Computed values

When CoFeSeTe (Pmm2) is calculated with rev-vdW-DF2, the heat of formation is -0.18 eV per atom. When As2In6NPSb2 (P1) is calculated with MACE-MPA-0 (machine-learned potential), the heat of formation is -0.08 eV per atom. We ran PBE+D3(BJ) on ordered Na0.5Li0.5NbBr6 (Pc) and found that its heat of formation is -1.26 eV per atom. We ran DFT-PBEsol on ordered AgMg2GaSe1.5S2.5 (P1) and found that its heat of formation is -0.91 eV per atom. We ran optB88-vdW on SnGeSeS3 (Pm) and found that its heat of formation is -0.38 eV per atom. When Al4NbTi (Amm2) is calculated with PET-OMat-S (machine-learned potential), the heat of formation is -0.35 eV per atom. We ran DFT-PBEsol on C54 titanium disilicide and found that its heat of formation is -0.67 eV per atom. Experimentally, it has a formation enthalpy of -160 kJ/mol (mass spectrometry). When Cd2Se3Zn (I-4m2) is calculated with DFT-PBE, the heat of formation is -0.65 eV per atom. When La3O6Y (Pm) is calculated with DFT-PBEsol, the heat of formation is -3.49 eV per atom. When zirconium nitride (P63/mmc) is calculated with DFT-PBEsol, the heat of formation is -1.89 eV per atom. In the lab, ZrN (Fm-3m) shows a formation enthalpy of -365.3 kJ/mol (298 K, NIST-JANAF thermochemical tables). We ran PET-OMAD-S (machine-learned potential) on C4NNb4 (Cm) and found that its heat of formation is -0.31 eV per atom. When MoN2Ta (Pmm2) is calculated with DFT (r2SCAN), the heat of formation is -0.90 eV per atom. When AuBr3Rb (C2/m) is calculated with DFT-PBEsol, the heat of formation is -0.98 eV per atom. When Ta2Nb2C3 (R3m) is calculated with DFT-PBEsol, the heat of formation is -0.62 eV per atom. We ran DFT (LDA) on SnSi5 (Imm2) (remark: doubtful: it includes the strain energy of another functional's geometry) and found that its heat of formation is 0.07 eV per atom. We ran r²SCAN+SOC on ordered Hf0.75Zr0.25 (Pmm2) and found that its heat of formation is 0.00 eV per atom. When δ-tungsten mononitride (P-6m2) is calculated with PET-OMAD-S (machine-learned potential), the heat of formation is -0.30 eV per atom. In experiments on WN (P-6m2), the formation enthalpy is -0.127 eV/atom (δ, WC-type, 298 K). When Co3Pd4 (C2/m) is calculated with DFT-PBEsol (remark: doubtful: it includes the strain energy of another functional's geometry), the heat of formation is 0.07 eV per atom. We ran rSCAN on LiNaTe4Zn3 (P-43m) and found that its heat of formation is -0.65 eV per atom. When In3SSeTe (Cm) is calculated with DFT (LDA) (remark: doubtful: it includes the strain energy of another functional's geometry), the heat of formation is -0.46 eV per atom. When RuCuAl4 (I422) is calculated with DFT-PBEsol, the heat of formation is -0.31 eV per atom. When lithium metagermanate (Cmc21) is calculated with DFT-PBEsol, the heat of formation is -2.03 eV per atom. We ran RPBE on InNi3 (Pm-3m) (remark: doubtful: it includes the strain energy of another functional's geometry) and found that its heat of formation is 0.04 eV per atom. As measured, InNi3 (P63/mmc) has a formation enthalpy of -46.93 kJ/mol (298.15 K, experimental value quoted from Schmid). When AuPd (Pm-3m) is calculated with MACE-MPA-0 (machine-learned potential), the heat of formation is -0.07 eV per atom. When Al4GaP4Sb (Cm) is calculated with DFT-PBEsol (remark: doubtful: it includes the strain energy of another functional's geometry), the heat of formation is -0.41 eV per atom. When ordered Al0.5In0.25Ga0.25As0.5Sb0.5 (Pmm2) is calculated with PET-MAD-S 1.6 (machine-learned potential), the heat of formation is -0.34 eV per atom. We ran DFT (r2SCAN) on As3GaIn2 (P3m1) (remark: doubtful: it includes the strain energy of another functional's geometry) and found that its heat of formation is -0.38 eV per atom. When WTiS4 (Imma) is calculated with DFT-PBEsol, the heat of formation is -0.96 eV per atom. We ran PET-OMat-S (machine-learned potential) on LiZnPS4 (I-4) and found that its heat of formation is -0.68 eV per atom. We ran PET-OMAD-S (machine-learned potential) on ordered CdS0.5Te0.5 (P3m1) and found that its heat of formation is -0.46 eV per atom. We ran DFT (LDA) on ordered Mg0.25Zn0.75O (Cm) (remark: doubtful: it includes the strain energy of another functional's geometry) and found that its heat of formation is -1.92 eV per atom. We ran DFT (r2SCAN) on AgF4KLi2 (I-4) (remark: doubtful: it includes the strain energy of another functional's geometry) and found that its heat of formation is -2.56 eV per atom.